Simulation summary

Compound, Symmetry, Case, experiment, Method, Result
monoclinic Y11ScIn12S36, Pm, -, -, HSE06+D3, heat of formation -1.5 eV per atom
monoclinic OsSbS, P21/c, -, -, HSE06 hybrid DFT, cell volume per atom 18 Å3/atom
monoclinic La3Si2O(010), C2/c, -, -, r2SCAN+rVV10, γ_surf 0.9 J m-2
orthorhombic KGe3As3, Pbam, -, -, r2SCAN+rVV10, theoretical density 4.33 g/cc; energy above the convex hull of competing phases -18 meV atom⁻¹; cohesive energy per atom 3.45 eV per atom
K2NiF4-type Rb2MgF4, -, -, -, "a hybrid's calculation of manganese's light (HSE06 ΔSCF on r2SCAN+U's structure, scaled to measurement)", Mn²⁺ emission energy 2.18 eV
BaGe2P2, P42mc, -, -, r2SCAN+rVV10, modulus of elasticity in shear 36 GPa; E-modulus 89 GPa
tetragonal LiBeAs, P4/nmm, -, volume 14.57 Å³/atom (diffraction), r2SCAN meta-GGA, cell volume per atom 14 Å3/atom
Hf3SnN, Cmcm, -, -, r2SCAN meta-GGA, bulk modulus K 155 GPa
Bi5TiNbWO15, Cc, -, -, HSE06 hybrid DFT, calculated band gap 3.2 eV
monoclinic Ag2HgSnSe2S2, Pc, carriers: holes, -, "HSE06 with spin-orbit coupling where it matters, averaged at 300 K, over all directions", average hole effective mass (HSE06) 1.05 m₀
monoclinic lanthanum calcium oxyborate, Cm, -, -, "r2SCAN+U, at the ground state's structure", predicted position of the Eu(II) 5d state below the host CB edge 0.70 eV
orthorhombic MgAl2SiN4, Pmn21, -, -, r2SCAN+rVV10, bulk modulus K 201 GPa